First-principles data

Co4ZnPb in P-6m2 / PET-OMat-S (machine-learned potential) / volume: 13.6 Å³/atom
InAl2Sb3 in P1, +1.5% uniaxial strain along [001] / PET-OMAD-S (machine-learned potential) / volume: 31.0 Å³/atom
hexagonal close-packed lithium, +2% uniaxial strain along [11-20] / r²SCAN+rVV10 / volume: 21.1 Å³/atom [expt.: unstrained Li (P63/mmc): volume 21.34 Å³/atom (78 K, diffraction)]
HfTaC2 in Cm / PET-OMAD-S (machine-learned potential) / volume: 11.5 Å³/atom
PbAs2S2Te2 in R-3m / rVV10 / volume: 27.0 Å³/atom
Ba2TiRuO6 in P4/mmm / r2SCAN (remark: doubtful) / volume: 12.8 Å³/atom
HfCoP in Pnma / CHGNet 0.3.0 (machine-learned potential) / volume: 13.7 Å³/atom
K5RbS6 in Amm2 / PET-MAD-S 1.6 (machine-learned potential) / volume: 31.1 Å³/atom
Fe3NiSi8 in Pmmm / PBEsol / volume: 12.7 Å³/atom
AgCuS in P4/nmm / PET-MAD-S 1.6 (machine-learned potential) / volume: 16.1 Å³/atom [expt.: AgCuS (Pmc21): volume 17.63 Å³/atom (120 K, diffraction)]
ordered W0.25Mo0.75C in P63/mmc, +2.4% biaxial strain in the (0001) plane / PBEsol / volume: 10.7 Å³/atom
CrN in I4/mmm / SevenNet-0 (machine-learned potential) / volume: 9.0 Å³/atom [expt.: CrN (Fm-3m): volume 8.92 Å³/atom (diffraction)]
NaTlSb2Se4 in C2/m, +1% uniaxial strain along [001] / PBE / volume: 28.5 Å³/atom
MgHf2O5 in Cmcm, -0.8% uniaxial strain along [010] / PBEsol / volume: 13.0 Å³/atom
ZrPtSi in Pnma / MACE-MPA-0 (machine-learned potential) / volume: 16.6 Å³/atom [expt.: volume 16.17 Å³/atom (295 K, diffraction)]
ordered W0.75Mo0.25 in P2/m / SevenNet-l3i5 (machine-learned potential) / volume: 16.1 Å³/atom